Simulation summary

[AM05] vacancy-ordered double perovskite cesium chlorostannate, neutral point defect H_i, 36-atom supercell (remark: doubtful: the moment doesn't fit the electron count, so bands are partly filled on this k-mesh): net spin moment of the cell = 0.750 μB, largest spin moment on one atom = 0.243 μB
[PBE] tetragonal HfZrGe2O8 (I-4, no. 82), neutral point defect Hf_Ge (site 2 of 2), 24-atom supercell: calculated widest gap near the Fermi level = 3.947 eV, calculated gap between filled and empty levels = 3.947 eV
[LDA] tetragonal LiFeAs (lithium iron arsenide) (P4/nmm, no. 129) (remark: doubtful): calculated band gap = 0.00 eV
[PBEsol] Ga3AlO6 (R3): calculated band gap = 3.32 eV; vs lab value: Al0.5Ga1.5O3 (alloy, monoclinic beta, C2/m): band gap 5.15 eV (film, XPS energy loss onset)
[PBEsol] rhombohedral In5Sb4Bi (R3m, no. 160): lattice constant a = 4.644 Å, lattice constant c = 56.73 Å, density = 5.973 g/cm³, mean distance to the nearest neighbour = 2.832 Å, shortest distance between two atoms = 2.824 Å
[PET-OMat-S (machine-learned potential)] rhombohedral In2Ga5P5As2 (R3m, no. 160): bulk modulus = 64 GPa
[LDA] trigonal WSeTe (P-3m1, no. 164), two-dimensional structure, 1L nanosheet: calculated band gap = 1.50 eV
[PBE] hcp lutecium(0001), 10.9 Å thick film: surface energy = 1.16 J/m2
[mBJ] monoclinic Sc3B2Al3N8 (Pm, no. 6): calculated band gap = 3.01 eV
[PBEsol] ordered TaTe0.5S1.5, two-dimensional structure (remark: doubtful: the cell and its end members may not have kept one structure): energy of mixing from TaS2 and TaTe2 as such sheets = -8.87 meV/atom
[PBE] tetragonal HfSnSi2O8 (I-4m2, no. 119), point defect B_Si (site 1 of 2), 1/6 substitution (remark: doubtful: it includes the strain energy of another functional's geometry): substitution energy = 3.68 eV
[r²SCAN] CuGaAl4O8 (F-43m): density of states within about 0.4 eV of the Fermi level = 0.037 states/eV per atom
[PBE] Heusler TiFe2Sn, point defect Co_Fe, 25% Co substitution: density of states within about 0.4 eV of the Fermi level = 0.482 states/eV per atom, net spin moment of the cell = 0.991 μB, largest spin moment on one atom = 0.701 μB
[PBEsol] orthorhombic Ga2AlAs3 (Imm2, no. 44), neutral point defect As_Ga, 30-atom supercell: mean outward shift of the defect site's first shell of neighbours = 0.125 Å, largest shift of a host atom = 0.136 Å
[PBE] B1 strontium monoxide(110), 7.2 Å thick film (remark: doubtful: it includes the strain energy of another functional's geometry): surface energy = 1.08 J/m2
[r²SCAN] orthorhombic VTiSi2 (Cmmm, no. 65), point defect Mn_V, 1/8 substitution: substitution energy = 0.40 eV